- Cs4KCuO2Te (P4/mmm, tetragonal), at the lattice parameters of Cs4KCuO2Se: r2SCANh calculated direct gap Eg,dir 1.828 eV
- Pt2S3Te (P3m1, trigonal), +3% (0001) biaxial strain: HSE06+D3(BJ) lowest zone-center optical phonon frequency (negative if imaginary) 53.05 cm⁻¹
- Rb2TlI3 (Immm, orthorhombic), +1.5% biaxial strain in (001), no Poisson relaxation: LDA lowest zone-center optical phonon frequency (negative if imaginary) 21.50 cm⁻¹
- ZrIrCoAl (F-43m, cubic): LDA ΔHf -0.76 eV per atom
- SrRuGa3 (I4mm, tetragonal): LAK density of states within about 0.2 eV of the Fermi energy 0.504 states/eV per atom
- Rb6Au4BrCl (I4/mmm, tetragonal): PBEsol+D3(BJ) average volume per atom 29.7 Å³ per atom
- TiVRu2 (P4/mmm): PET-OMAD-S (machine-learned potential) VRH shear modulus G 94.68 GPa, VRH-averaged elastic modulus E 249.7 GPa, highest Γ-point phonon frequency of the simulation cell 302.9 cm⁻¹, mixing energy relative to VRu and TiRu in the Pm-3m structure 10.75 meV/atom, Poisson's ratio (Hill) 0.319, polycrystalline longitudinal elastic wave velocity vl 6.222 km/s
- L12 Fe3Ge, +0.8% (001) biaxial strain: PBEsol lowest zone-center optical phonon frequency (negative if imaginary) 170.7 cm⁻¹
- Mg2Cd4Se3STe2 (P1, triclinic): r2SCAN average electron effective mass 0.15 m_e
- Pb6HgS6Se (R3m, rhombohedral): PBEsol harmonic average of the effective mass of holes over crystal directions 0.628 m_e
- RbSiH2 (C2, monoclinic), -1% (100) biaxial strain: r2SCAN (remark: without LO-TO splitting) highest optical phonon frequency at Γ 1942 cm⁻¹
- LaNiGe2Sn (I4mm), on the lattice of LaPtGe2Sn: PBEsol lowest zone-center optical phonon frequency (negative if imaginary) 77.62 cm⁻¹
- KRh2P2 (I4/mmm, tetragonal): HISS average volume per atom 19.9 Å³ per atom [experiment: volume = 19.59 Å³/atom (diffraction)]
- La4YSi2O12 (Cm, monoclinic): WC (remark: doubtful: it includes the strain energy of another functional's geometry) mixing energy relative to Y5Si2O12 and La5Si2O12 in the C2/m structure 4.820 meV/atom
- InGaSSe (Cm, monoclinic): r2SCAN+D3(BJ) (remark: doubtful: it includes the strain energy of another functional's geometry) ΔHf -0.69 eV per atom
- Rb2ZrClI3Br2 (Cm, monoclinic): B3PW91 (remark: doubtful: the cell and its end members may not have kept one structure) mixing energy relative to Rb2ZrClBr5 and Rb2ZrClI5 in the I4mm structure -7.304 meV/atom